First-principles data

According to TM, Sr4GeTeI2 (P2/m) has a formation enthalpy of -1.4 eV/atom.
According to DFT (r2SCAN), Ga1 Hf2 Pt2 Sb1 (#122) (remark: without LO-TO splitting) has a top zone-centre optical mode of 200 cm-1.
According to HSE06+D3, Bi2 Br4 Cl1 I1 (#8) has a volume per atom of 38 Å3/atom.
As measured, MnCo2Ge (Fm-3m) at ambient pressure has a saturation moment per atom of 1.278 μB (saturation magnetisation). At the DFT-PBEsol level, Heusler MnCo₂Ge (at p = 10 GPa) shows a magnetic moment per atom of 1.2 μB/atom.